| Crystal | Space group | Case | Functional | Remark | Result | experiment |
|---|---|---|---|---|---|---|
| WMoN2 | No. 164 | - | PET-OMat-S (machine-learned potential) | - | stiffness matrix element C44 278.9 GPa | - |
| BaPbTi2O6 | No. 123 | - | LAK | - | volume per atom 13 Å³ per atom | - |
| zincblende TiC | No. 216 | - | AM05 | - | volume per atom 13 Å³ per atom | TiC (Fm-3m): volume = 10.13 Å³/atom (diffraction) |
| PbSnO3 | No. 38 | - | PBE | - | mass density 8.643 g cm⁻³; mean nearest-neighbour distance 2.128 Å; a 4.130 Å; lattice constant b 5.868 Å; c lattice constant 5.929 Å; mean Sn-site bond distance (CN = 6) 2.090 Å | PbSnO3 (phase not stated): density = 8.1 g/cm³ |
| niccolite (NiAs) | - | initial space group P63/mmc | PBEsol | doubtful: it includes the strain energy of another functional's geometry | E_f -0.3 eV per atom | formation enthalpy = -72 kJ/mol (hexagonal, 298 K) |
| Ca2InTaO6 | No. 87 | - | r2SCAN | doubtful | directional harmonic mean hole mass ⟨1/m_h*⟩⁻¹ 5.411 mₑ | - |
| GeSb2Se2Te2 | - | nanosheet | rev-vdW-DF2 | - | ionization energy 5.0 eV | - |
| TiRuTe | F-43m | +4.5% biaxial strain in the (111) plane, other dimensions held | PBE | - | effective mass of electrons 0.32 mₑ | - |
| Ta2VCN2 | No. 156 | - | SevenNet-l3i5 (machine-learned potential) | - | E_f -0.8 eV per atom | - |
| Ca2AsVO6 | No. 87 | - | PET-OMat-S (machine-learned potential) | - | lowest optical-branch frequency at the BZ center (negative for an imaginary mode) -121.0 cm^-1 | - |
| YInN2 | P4/nmm | +1.5% biaxial strain in the (001) plane | PBEsol | - | E_strained − E_unstrained 4.831 meV atom⁻¹; mean biaxial stress (tension positive) 3.877 GPa | - |
| InAg3Li4S4 | No. 215 | - | PBE | without LO-TO splitting | ω_max(Γ) 308 cm^-1 | - |
| ScTaPd2Ge2 | No. 160 | - | PET-OMat-S (machine-learned potential) | - | lowest optical-branch frequency at the BZ center (negative for an imaginary mode) 73.44 cm^-1 | - |
| In2Ga2Se3Te | Cm | +1% biaxial strain in the (100) plane | PET-OMAD-S+D3(BJ) (machine-learned potential) | - | volume per atom 27 Å³ per atom | - |
| GeS | - | nanosheet | PBEsol | without LO-TO splitting | ω_max(Γ) 330 cm^-1 | - |
| Cr2Nb4C3 | No. 164 | constrained to the Ta2Nb4C3 lattice | r2SCAN | - | magnetic moment per atom 0.5 μ_B/atom | - |